PBE+U run on Lu2Eu2Ni2C5 (Pmm2) finished: largest spin moment on one atom = 6.660 μB
r2SCAN run on arsenic, ultrathin sheet finished: lowest optical phonon at the zone centre (negative if imaginary) = 246.8 cm⁻¹
PBEsol run on Fe2SeTe (Pmmn) finished: longest distance from Se to its first shell of neighbours = 2.506 Å
PBE run on HfTa3C4 (Pm-3m), at 2.5 GPa finished: calculated band gap = 0.00 eV
GFN1-xTB (tight binding) run on SC16 copper(I) bromide, at 2 GPa finished: calculated smallest direct gap = 1.130 eV; vs experimental value: CuBr (sphalerite, F-43m) at ambient pressure: band gap 2.96 eV (298 K)
SCAN run on C15 ZrCo2 (Fd-3m) (remark: doubtful: it includes the strain energy of another functional's geometry) finished: energy of formation = -0.22 eV/atom; vs experimental value: formation enthalpy -107 kJ/mol, or -0.371 eV/atom (298 K, direct synthesis calorimetry)
revPBE run on MoW2NbC4 (Pmm2), at 5 GPa finished: density of states within about 0.2 eV of the Fermi level = 0.364 states/eV per atom
PBE run on CdZn5S3Se3 (P3m1), +0.75% shear strain between [1-100] and [11-20] finished: hole mass (harmonic mean over directions) = 0.356 m_e, energy relative to the unstrained cell = 0.121 meV/atom, shear stress = 0.225 GPa
PBE run on In3P2Sb (C2221) finished: energy relative to the I-4m2 order = -9.078 meV/atom
PBEsol run on BaSnGe3O9 (P-6c2) finished: volume = 15.3 Å³/atom; vs experimental value: volume 15.04 Å³/atom (diffraction)
LDA run on CdZnCl4, sheet finished: calculated smallest direct gap = 3.777 eV
PBEsol run on La2ZnSiO6 (P4/mmm) (remark: doubtful) finished: hole mass (harmonic mean over directions) = 0.650 m_e
PBE+D3(BJ) run on Bi6TeSe5 (P3m1), +1% biaxial strain in the (0001) plane finished: volume = 30.1 Å³/atom
PET-OMat-S (machine-learned potential) run on CuBe4As3 (P-6m2) finished: lowest optical phonon at the zone centre (negative if imaginary) = -186.5 cm⁻¹
HSE06@PBE run on BiAlO3 (R3m), +1.5% biaxial strain in the (0001) plane, other dimensions held finished: calculated band gap = 4.02 eV
SevenNet-0 (machine-learned potential) run on Mg4As2S (P3m1) finished: volume = 27.7 Å³/atom
HSE06@PBE run on InGaAlP3 (P3m1), +2% biaxial strain in the (0001) plane finished: calculated band gap = 1.75 eV
PBE run on Sc5Pb3 (P63/mcm) finished: energy of formation = -0.47 eV/atom; vs experimental value: formation enthalpy -490 kJ/mol, or -0.635 eV per atom (give or take 0.03, by direct synthesis calorimetry)
MACE-MPA-0 (machine-learned potential) run on Cs2BrI (P4/mmm), -0.5% biaxial strain in the (001) plane finished: volume = 46.0 Å³/atom
LDA run on In2SeS (P-6m2) finished: energy of formation = -0.54 eV/atom
PET-OMat-S+D3(BJ) (machine-learned potential) run on InGaAs2 (P3m1), +1.5% biaxial strain in the (11-20) plane (remark: without LO-TO splitting) finished: top optical phonon = 234 cm-1
PBE run on rutile-type magnesium fluoride, started as Pnnm finished: volume = 11.4 Å³/atom; vs experimental value: volume 10.73 Å³/atom (diffraction)
WC run on MnPtNi6 (P4/mmm) (remark: doubtful: it includes the strain energy of another functional's geometry) finished: energy of formation = -0.06 eV/atom
r2SCAN run on MgBe2N2 (P-3m1) (remark: without LO-TO splitting) finished: top optical phonon = 813 cm-1